First-principles data

According to r2SCAN meta-GGA, Te4V3 (R-3) has a volume of 24.5 Å³ per atom. Experiment gives Te4V3 (C2/m) a volume of 22.29 Å³/atom (diffraction).
According to rVV10, CBrN (P4/nmm) has a volume of 22.0 Å³ per atom.
According to DFT-LDA, Al4Pt3Ru (P4/mmm) has a volume of 13.6 Å³ per atom.
According to rVV10, COTe (R3m) (+1% uniaxial strain along [11-20]) has a volume of 26.4 Å³ per atom.
According to GFN1-xTB (tight binding), NbS4Se4W3 (Imm2) (under uniaxial strain of +1% in the [001] direction) has a volume of 17.7 Å³ per atom.
At the GGA-PBEsol level, CGe4SnV4 (I-4m2) shows a volume of 19.6 Å³ per atom.
According to r2SCAN meta-GGA, N6Sc8Zr (R-3) (at a pressure of 3 GPa) has a volume of 13.9 Å³ per atom.
According to GGA-PBEsol, Co2SeS (P-3m1) has a volume of 12.9 Å³ per atom.